Simulation summary

Q: What does DFT (r2SCAN) give for HfGeSi (space group Cmcm)?
A: The magnetic moment is 0.00 μ_B/atom.

Task: estimate the r2SCAN+rVV10 result for the (10-13) surface of WB2S4 (space group P-6) (remark: perhaps lowered by a distortion).
Answer: γ_surf 1.05 J/m^2

Task: estimate the r2SCAN+rVV10 result for Y8Bi7Te9 (space group Pmm2).
Answer: theoretical density 7.81 g/cm³, decomposition energy (negative if stable) 22 meV/atom, cohesive energy 4.36 eV/atom and DOS at EF 0.16 per eV per atom

Task: estimate the r2SCAN+rVV10 result for Li₅PbGa₃F₁₈ (space group P321).
Answer: E_form -2.85 eV/atom

Task: estimate the DFT (r2SCAN) result for YScCu₂Zn₂P₄ (space group P3m1).
Answer: bulk elastic modulus 102 GPa

Task: estimate the RPBE result for the (112̄1) surface of NdPtSn (space group P6̄2m).
Answer: C adsorption energy (RPBE) 3.43 eV, E_ads of CH₃ (RPBE) 0.72 eV and RPBE adsorption energy difference ΔE_C − ΔE_CH₃ 2.70 eV

Task: estimate the an estimate of Ce³⁺'s light (PBEsol ΔSCF and a learned potential's force constants) result for Y₂SiO₄S (space group Pbcm).
Answer: estimated Stokes shift of the Ce³⁺ emission 0.12 eV and estimated bandwidth of each component of the Ce³⁺ emission doublet at 300 K 145 meV

Task: estimate the hybrid DFT (HSE06) result for AgZnBeAlTe₄ (space group Pc) (carriers: holes).
Answer: minimum effective mass of holes over all directions at the HSE06 level 0.36 m0, maximum effective mass of holes over all directions with the HSE06 hybrid functional 1.04 m0, assured DOS mass md* for holes from HSE06 0.48 m0, Nv*K* for holes (HSE06) 0.9, assured valence-band Fermi surface complexity factor Nv*K* from HSE06 0.9 and smallest HSE06-calculated vertical energy distance from the hole band to the next band near the VB edge 0.06 eV

Q: What does DFT (r2SCAN) give for H in an interstitial position in La₆Pd₃ZnSn₂ (space group Amm2)?
A: The binding energy for single-H insertion is 0.93 eV, the volume change on inserting one H atom is 1.2 Å³ and the M_tot(host cell + one H atom) − M_tot(host cell) is 0.00 Bohr magnetons.

Task: estimate the DFT (r2SCAN) result for Ca₇Ta₁₆TeO₄₈ (space group Cm).
Answer: theoretical density 7.21 g/cm³, decomposition energy (negative if stable) 94 meV/atom and cohesive energy 7.01 eV/atom

Task: estimate the DFT (r2SCAN) result for the (011̄2) surface of Cs₂TiW₃O₁₂ (space group R3m).
Answer: γ_surf 0.75 J/m^2

Task: estimate the DFT (r2SCAN) result for SrCa₂F₆ (space group I4/mmm).
Answer: volume 14.3 Å^3/atom

Task: estimate the DFT-PBEsol result for Ti7O3 (space group P63).
Answer: Wulff-shape surface energy Σγ_hkl A_hkl/ΣA_hkl 2.14 J/m^2, degree of flatness of the equilibrium particle shape 1, equilibrium crystal shape (ECS) elongation 1.04, sphericity of the equilibrium crystal shape 0.95 and 5 nm particle formation energy -1.546 eV/atom

Q: What does DFT (r2SCAN) give for Cs2Ba5Nb6O21 (space group R-3m)?
A: The theoretical density is 5.79 g/cm³, the decomposition energy (negative if stable) is 35 meV/atom and the cohesive energy is 6.26 eV/atom.

Q: What does DFT (r2SCAN) give for Co₂WN₃ (space group Imm2)?
A: The bulk elastic modulus is 152 GPa.

Task: estimate the DFT (r2SCAN) result for LaIr₅ (space group Imma).
Answer: E_form -0.39 eV/atom